Computed values

According to GGA-PBE, MnFeB8 in P2/m has a maximum site-projected spin moment of 0.504 μB.
In the lab, Gd2O2S (P-3m1) shows an ordered moment of 6.78 μB (powder, for Gd, 1.8 K, magnetisation plateau above 12 T). At the r²SCAN level, tetragonal Gd2O2S in #139 shows a maximum site-projected spin moment of 6.753 μB.
In experiments on NiBr2 (R-3m), the ordered moment is 2 μB (CdCl2 type, for Ni). At the rev-vdW-DF2 level, rhombohedral NiBr2 in #166 shows a maximum site-projected spin moment of 1.324 μB.
According to r²SCAN, cubic La2TiVO6 in #225 (remark: doubtful: two programs disagree under PBEsol) has a maximum site-projected spin moment of 2.109 μB.